DFT results

- As1 Ga1 O2 S1 in #99: SevenNet-l3i5+D3(BJ) (machine-learned potential) (remark: without LO-TO splitting) top zone-centre optical mode 558 1/cm
- N2 O1 Sr3 Zn1 in #123: PBEsol (remark: without LO-TO splitting) top zone-centre optical mode 671 1/cm
- intermetallic Ni₄NbWAl₆ in #12, same cell size and shape as Ti₄NbWAl₆: PBEsol (remark: without LO-TO splitting) top zone-centre optical mode 347 1/cm
- intermetallic Ti₂TaMo₃ in #65, +1% uniaxial deformation along [100]: HSE06 (remark: without LO-TO splitting) top zone-centre optical mode 260 1/cm
- Al8 P5 Sb3 in #6, (010) in-plane biaxial strain of +2.25%: MACE-MPA-0+D3(BJ) (machine-learned potential) (remark: without LO-TO splitting) top zone-centre optical mode 408 1/cm
- MoW3 in Immm: EAM (force field) (remark: without LO-TO splitting) top zone-centre optical mode 257 1/cm
- PtTe in R-3m, +2.4% uniaxial strain along [1-100], other dimensions held: rVV10 (remark: without LO-TO splitting) top zone-centre optical mode 157 1/cm [lab value: PtTe (R-3m): highest zone-centre phonon 185.1 cm⁻¹ (film, Raman)]
- In₃GaAl₂N₆ (indium gallium aluminum nitride) in #156: HSE06 (remark: without LO-TO splitting) top zone-centre optical mode 814 1/cm